Q: What does EAM (force field) give for Co2Fe2Ni3Pt [P4mm]?
A: The bulk modulus B is 171 GPa.

Q: What does DFT (PBEsol) give for ordered In0.5Al0.5N [P3m1] (uniaxial strain ∥ [0001]: -0.75%)?
A: The calculated minimum vertical band gap is 0.985 eV.
Measurements on In0.5Al0.5N (alloy, wurtzite, P63mc) find an optical gap of 2.56 eV (film, sputtered on sapphire, degenerate n-type 10^20-10^21 cm-3, Burstein-Moss shifted).

Task: estimate the DFT-LDA result for Cd3Mg3SeTe5 [P3m1] (+3.6% (10-10) biaxial strain).
Answer: calculated band gap Eg 0.25 eV

Q: What does DFT (PBE) give for Ge2Li2MgSn [R3m]?
A: The density of electronic states g(E) within roughly 0.2 eV on either side of the Fermi level is 0.158 states/eV per atom.

Task: estimate the DFT (PBE) result for AlCu2W [Fm-3m].
Answer: net magnetization 0.00 Bohr magnetons per atom

Q: What does DFT (PBEsol) give for LaO3Sc [P21/m]?
A: The E_f is -3.56 eV/atom.

Q: What does DFT (PBE) give for AlGa3N5PSc2 [P3] (+4.5% (11-20) biaxial strain)?
A: The me* is 0.28 mₑ.

Q: What does DFT-LDA give for Ag2BiIn2 [Cm] (remark: doubtful: it relaxed to a cell whose proportions differ from the given one's by over 8%)?
A: The E_f is 0.09 eV/atom.

Task: estimate the DFT (PBEsol) result for half-Heusler BiDyPt (+3.6% (001) biaxial strain).
Answer: net magnetization 1.61 Bohr magnetons per atom

Task: estimate the PBE0@PBE result for rutile GeO2 [P42/mnm].
Answer: calculated band gap Eg 4.17 eV
When it is measured, the band gap is 4.68 eV (rutile).

Task: estimate the DFT (PBEsol) result for AlAuCaLi [F-43m].
Answer: average volume per atom 18.1 A^3/atom

Task: estimate the MACE-MPA-0 (machine-learned potential) result for CoPtSi [F-43m].
Answer: polycrystalline shear modulus in the Voigt-Reuss-Hill approximation 64.76 GPa, VRH Young's modulus 173.6 GPa, single-crystal elastic constant C11 289.6 GPa, single-crystal elastic constant C12 127.4 GPa, single-crystal elastic constant C44 55.69 GPa and Voigt-Reuss-Hill Poisson ratio ν_VRH 0.341

Task: estimate the MACE-MPA-0 (machine-learned potential) result for CHfN4Ti4 [R3m].
Answer: E_f -1.62 eV/atom

Q: What does HSE06 hybrid DFT give for AlAs3In2 [P3m1]?
A: The calculated minimum vertical band gap is 0.664 eV.

Task: estimate the DFT (PBEsol) result for Heusler Fe2SnV (remark: not the ground state).
Answer: average volume per atom 12.8 A^3/atom
In experiments on it, the volume is 13.23 Å³/atom (diffraction).

Task: estimate the DFT-LDA result for Ti5Al2C3 [R-3m].
Answer: density of electronic states g(E) within roughly 0.2 eV on either side of the Fermi level 0.306 states/eV per atom

Q: What does PET-OMat-S (machine-learned potential) give for MgSe [R3m]?
A: The E_f is -1.25 eV/atom.
When MgSe (phase not stated) is measured, the formation enthalpy is -65.2 kcal/mol (298 K).

Task: estimate the DFT (PBE) result for Ga2Ti [P6/mmm].
Answer: calculated band gap Eg 0.00 eV

Task: estimate the DFT (PBE) result for CMoN3TaV2 [P3m1] (+1.2% (0001) biaxial strain).
Answer: average volume per atom 9.9 A^3/atom

Q: What does r2SCAN meta-GGA give for CuAu-ordered Ga2AsSb [P-4m2] (on the lattice of Al2AsSb)?
A: The mean distance to the closest neighbouring atom is 2.539 Å and the average Ga-site bond length (4 nearest neighbors) is 2.568 Å.

Q: What does GLLB-SC give for Ba2ZrPbO6 [P4/mmm]?
A: The hole eff. mass (directional harmonic avg.) is 0.618 mₑ.

Task: estimate the r2SCAN+SOC result for GaPbTi6 [P-6m2] (pressure: 8 GPa).
Answer: calculated band gap Eg 0.00 eV

Task: estimate the PET-OMat-S (machine-learned potential) result for Ba2CuO6W [P4/mmm] (P4/mmm site ordering, fraction of unlike pairs = 33%).
Answer: average volume per atom 14.6 A^3/atom
In experiments on Ba2CuO6W (I4/m), the volume is 13.37 Å³/atom (diffraction).

Q: What does DFT (PBE) give for PtCu2 [I4/mmm]?
A: The basal-plane ρλ is 7.548 10⁻¹⁶ Ω m² and the bulk resistivity × MFP, c direction is 10.72 10⁻¹⁶ Ω m².

Q: What does DFT (PBEsol) give for CuInSSe [Pmm2] (uniaxial strain ∥ [100]: -0.75%)?
A: The average volume per atom is 22.4 A^3/atom.

Task: estimate the r2SCAN meta-GGA result for FeVSbO6 [P42nm].
Answer: largest atomic spin magnetic moment 4.140 Bohr magnetons

Q: What does DFT (PBEsol) give for B4 MgS (remark: without LO-TO splitting)?
A: The highest optical phonon frequency at Γ is 339 cm-1.
Experimentally, MgS (Fm-3m) has a highest zone-centre phonon of 240 cm⁻¹ (infrared spectroscopy).

Task: estimate the DFT (PBE) result for MgGa2S2Se2 [C2] (+2.25% biaxial strain in the (001) plane).
Answer: average volume per atom 25.4 A^3/atom

Q: What does PW91 give for AlNi [Pnma]?
A: The average volume per atom is 12.3 A^3/atom.
Experimentally, AlNi (Pm-3m) has a volume of 11.96 Å³/atom (diffraction).

Task: estimate the MACE-MPA-0 (machine-learned potential) result for CoNbRu5Ta [Immm] (uniaxial strain ∥ [100]: +1.5%).
Answer: average volume per atom 14.6 A^3/atom

Task: estimate the HSE06 hybrid DFT result for S2Zr [Pca21].
Answer: calculated band gap Eg 1.76 eV
When S2Zr (1T octahedral layered, P-3m1) is measured, the band gap is 1.68 eV.

Q: What does r2SCAN meta-GGA give for AgCuS [Cmcm] (uniaxial strain ∥ [100]: +1.2%)?
A: The maximum first-shell Cu–neighbour separation r_max is 2.291 Å and the average transverse strain is -0.573 %.